DFT results

According to PBEsol, D03 Fe3Ga (Fm-3m) has an atomic volume of 11.6 Å³/atom. Experiment gives Fe3Ga (Pm-3m) a volume of 12.67 Å³/atom (diffraction).
According to TPSS, TaNbC2 (P4/mmm) (+1.5% uniaxial strain along [110]) has an electronic DOS in a window of about ±0.2 eV centered on the Fermi energy of 0.338 states/eV per atom, an average vF of 8.532 10⁵ m/s, an elastic strain energy of 4.095 meV atom⁻¹ and a uniaxial stress (tension positive) of 8.405 GPa.
At the B3LYP level, HfO2 (P42/nmc) shows a calculated Eg (direct) of 6.649 eV. Measurements on HfO2 (phase not stated) find a smallest direct gap of 5.9 eV.
According to PBEsol, In4Sb3Bi (Pmm2) has an atomic volume of 35.5 Å³/atom.